Simulation summary

We ran rVV10 on SnMoS2Se2 (P3m1) (+1.6% (0001) biaxial strain) and found that its DOS within ~0.2 eV of EF is 0.270 states/eV per atom, its ΔE vs. the undeformed cell is 4.645 meV/atom and its mean in-plane stress σ∥ (positive = tensile) is 2.165 GPa. When La11Ni4In9 (Cmmm) is calculated with DFT-PBEsol, the a is 14.87 Å, the cell length b is 22.17 Å, the cell length c is 3.781 Å, the density is 7.450 g/cm^3, the mean nearest-neighbour (NN) spacing is 2.988 Å and the shortest bond length from In to its first coordination sphere is 2.937 Å. In experiments on it, a = 15.017 Å (polycrystal, powder X-ray diffraction, on the paper's own axes). When Cd2SeTe (P3m1) is calculated with SevenNet-0 (machine-learned potential), the G_VRH is 9.21 GPa, the aggregate Young's modulus Y (VRH) is 25.48 GPa, the C11 is 45.98 GPa, the C12 is 30.90 GPa, the C13 is 28.72 GPa and the C33 is 59.21 GPa. We ran PW91 on Li2BiNbO6 (R-3) (on the lattice of Li2TaNbO6) and found that its calculated bandgap energy is 1.66 eV. When 1T-HfS2 (P-3m1) (+1% uniaxial strain along [1-100]) is calculated with PBE+D3(BJ), the average transverse strain is -0.166 %. We ran DFT (LDA) on TaReSe3Te (P3m1) and found that its magnetic moment is 0.00 μB/atom. When ScBa2Cu3O7 (Pmmm) is calculated with revTPSS (remark: doubtful: it includes the strain energy of another functional's geometry), the formation energy is -1.75 eV atom⁻¹. When Ba2CoB6O12 (R-3) is calculated with DFT-PBE, the magnetic moment is 0.14 μB/atom. When HfZrGe2O8 (C2/m) is calculated with MACE-MPA-0 (machine-learned potential), the formation energy is -2.62 eV atom⁻¹. We ran DFT-PBEsol on TaNbAs2P2 (Cm) (uniaxial ε_[001] = +3%, ε⊥ = 0) and found that its ΔE vs. the undeformed cell is 12.35 meV/atom and its tension-positive uniaxial stress is 7.845 GPa. When Ni3CuAl4 (R-3m) (+1% (0001) biaxial strain) is calculated with EAM (force field), the ΔE vs. the undeformed cell is 1.364 meV/atom and the mean in-plane stress σ∥ (positive = tensile) is 1.528 GPa. When TaNbSe3 (P2_1/m) (uniaxial ε_[010] = +3%, ε⊥ = 0) is calculated with PET-OMAD-S (machine-learned potential), the ΔE vs. the undeformed cell is 6.796 meV/atom and the tension-positive uniaxial stress is 3.684 GPa. We ran DFT-PBEsol on B31 nickel monosilicide (-1.6% (010) biaxial strain) (remark: doubtful) and found that its ΔE vs. the undeformed cell is 3.249 meV/atom. We ran DFT-PBEsol on Sn3GeO8 (I-42m) (under biaxial strain of +2.4% in the (001) plane, other dimensions fixed) and found that its ΔE vs. the undeformed cell is 19.05 meV/atom and its mean in-plane stress σ∥ (positive = tensile) is 11.03 GPa. We ran DFT-r2SCAN on Pb3In2O6 (I4/mmm) and found that its electron effective mass m* is 0.49 m_e. When Ga2NP (P-4m2) is calculated with HSE06+D3(BJ), the calculated bandgap energy is 0.33 eV.